Calculated properties

Compound; Symmetry; Functional; Computed band gap [eV]; experiment
Cd12 In1 Na1; #226; GGA-PBEsol; 0.0; -
F2 Fe1; #205; HSE; 3.8; -
Ta2B; I4/m; r²SCAN; 0.0; Ta2B (C16 (Al2Cu type), I4/mcm): band gap 0 eV (a metal, no gap)
Al1 H6 Y1; #166; HSE; 3.1; -
ZnBe2Te3; Cmc21; r²SCAN; 2.3; -
Mg1 O6 Ti2 Zn1; #146; HSE; 5.0; -
Mg2W3O8; Cm; HSE; 2.1; -
O3 Pt1 Sr1; #63; DD-RSH-CAM with spin-orbit coupling; 3.6; -
CsCl-type TiRu; -; r²SCAN; 0.0; band gap 0 eV (B2, a metal, no gap)
Zn3WN4; Pmn21; HSE; 3.8; band gap 4.0 eV (powder, diffuse reflectance)
Y2O2S; Immm; HSE; 4.2; Y2O2S (P-3m1): band gap 4.8 eV
LuAlO3; Ia-3; HSE; 6.2; -
B12 Ca1 N8 O8 Sr1; #7; HSE; 5.9; -
Ba1 Mg1 Pb1; #129; r²SCAN; 0.0; -
Ag2 Mg1 Si1 Te4; #82; HSE; 1.8; -
Ba1 Pd1 S2; #63; r2SCAN+rVV10; 0.3; -